First-principles data

tetragonal IrCuGa₄ (P4/mmm) | vdW-DF-cx | volume 16.9 Å³/atom
rhombohedral In₃Ga₂P₃Sb₂ (R3m), +1% uniaxial strain along [1-100] | DFT (PBEsol) | energy relative to the unstrained cell 0.628 meV/atom | uniaxial stress, positive in tension 0.759 GPa
trigonal CdZnSeTe (P3m1), -4.5% biaxial strain in the (0001) plane, other dimensions held | PET-MAD-S 1.6 (machine-learned potential) | energy relative to the unstrained cell 41.42 meV/atom | mean in-plane stress, positive in tension -5.673 GPa
tetragonal Rh₃Al (P4/mbm) | hybrid DFT (HSE06) | calculated band gap 0.00 eV
monoclinic ordered Si₁.₅Ge₀.₅C₃ (Cm), +0.75% biaxial strain in the (100) plane | hybrid DFT (HSE06) (remark: without LO-TO splitting) | highest zone-center phonon 989 cm-1
rhombohedral Sn₃Si₄C₃ (R3m), +3% biaxial strain in the (0001) plane, other dimensions held | DFT (r2SCAN) (remark: doubtful: the k-mesh, or the interpolation on it, may be too coarse; without LO-TO splitting) | highest zone-center phonon 817 cm-1
tetragonal ordered Mg₀.₂Cd₀.₈Te (I4̄m2) | PET-OMAD-S (machine-learned potential) | bulk modulus 39 GPa
YZrPd2Sb2 (P-3m1) | DFT (PBEsol) | density of states within about 0.2 eV of the Fermi level 0.625 states/eV per atom | shear modulus (Hill average) 36.25 GPa | Young's modulus (Hill average) 97.34 GPa | elastic constant C11 195.4 GPa | elastic constant C12 91.50 GPa | elastic constant C13 84.08 GPa
HfGe2 (Cmcm) | DFT (LDA) | density of states within about 0.2 eV of the Fermi level 0.267 states/eV per atom
trigonal InB₂AsSb₂ (P3m1) | BEEF-vdW | volume 22.3 Å³/atom
Cs2KIrH6 (Fm-3m) | DFT (LDA) | lowest optical phonon at the zone centre (negative if imaginary) 71.62 cm⁻¹
triclinic Cu₂InAlSeS₃ (P1) | r2SCAN+rVV10+SOC | calculated smallest direct gap 1.041 eV
monoclinic Cs₃RbCu₂P₂ (Pm), -2.4% biaxial strain in the (100) plane | DFT (PBEsol) | energy relative to the unstrained cell 1.812 meV/atom | mean in-plane stress, positive in tension -0.382 GPa
monoclinic HgZnSeS (Cc), -1.2% uniaxial strain along [010] | DFT (r2SCAN) (remark: without LO-TO splitting) | highest zone-center phonon 306 cm-1
orthorhombic HfPd₂ (Immm), on the lattice of TaPd2 | DFT (r2SCAN) | lowest optical phonon at the zone centre (negative if imaginary) 125.5 cm⁻¹ | electron-phonon coupling constant λ 0.329 | electrons' mean free path at 300 K 10.13 nm
TaMo3Se7Te (P3m1), at 4.5 GPa | r2SCAN+rVV10 | calculated band gap 0.00 eV
monoclinic ordered In₀.₅Al₀.₅Te (C2/m) | PET-OMAD-S (machine-learned potential) (remark: without LO-TO splitting) | highest zone-center phonon 346 cm-1
K2NiF4-type Ba₂ZrO₄, -1% uniaxial strain along [100] | DFT (r2SCAN) (remark: doubtful: two programs disagree under PBEsol) | shortest distance from Ba to its first shell of neighbours 2.635 Å
Ca2Ti2SnSiO10 (C2), +0.75% biaxial strain in the (010) plane | DFT (r2SCAN) | volume 12.5 Å³/atom
trigonal Sr₂LaFe₃O₉ (P3̄m1) | DFT (r2SCAN) | formation energy -2.46 eV/atom
monoclinic K₃RbAg₂Bi₂ (Pm) | LC-ωPBE | bulk modulus 18 GPa
trigonal Ba₂CaSb₂ (P3̄m1) | vdW-DF-cx | bulk modulus 30 GPa
CrB-type CaSi (Cmcm) | DFT (LDA) | lowest optical phonon at the zone centre (negative if imaginary) 153.7 cm⁻¹
trigonal BaLa₂Se₃ (P3̄m1), +3.6% shear strain between [11-20] and [0001] | DFT (PBEsol) | lowest optical phonon at the zone centre (negative if imaginary) 69.32 cm⁻¹
Y2ScAu3O6 (C2/m) | WC | calculated band gap 2.33 eV
orthorhombic Li₂CdGeSe₂Te₂ (Fmm2) | DFT (r2SCAN) | density 4.584 g/cm³ | mean distance to the nearest neighbour 2.516 Å | lattice constant a 8.413 Å | lattice constant b 8.726 Å
orthorhombic ordered Sn₀.₅Si₀.₅O₂ (C222₁) | DFT (PBEsol) | formation energy -2.08 eV/atom
tetragonal LiZnPO₄ (I4̄) | DFT (r2SCAN) | volume 11.8 Å³/atom [experiment: LiZnPO4 (Cc): volume = 12.02 Å³/atom (diffraction)]
Fe2Sb2O7 (C2/m), on the lattice of Fe2As2O7 | DFT (PBEsol) | density of states within about 0.4 eV of the Fermi level 0.548 states/eV per atom | spin polarisation near the Fermi level -88.91 % | largest spin moment on one atom 3.461 μB
hexagonal ScCuSi (P6₃/mmc), +0.8% biaxial strain in the (0001) plane | DFT (PBEsol) | density of states within about 0.2 eV of the Fermi level 0.480 states/eV per atom | energy relative to the unstrained cell 1.553 meV/atom | mean in-plane stress, positive in tension 2.081 GPa
YTa2Si2C (P4/mmm), on the lattice of YMo2Si2C | DFT (r2SCAN) | resistivity times mean free path, ρλ (along c) 26.70 10⁻¹⁶ Ω m²
monoclinic Pd₂AuCu₂ (C2/m) | DFT (LDA) (remark: doubtful: it includes the strain energy of another functional's geometry) | formation energy -0.08 eV/atom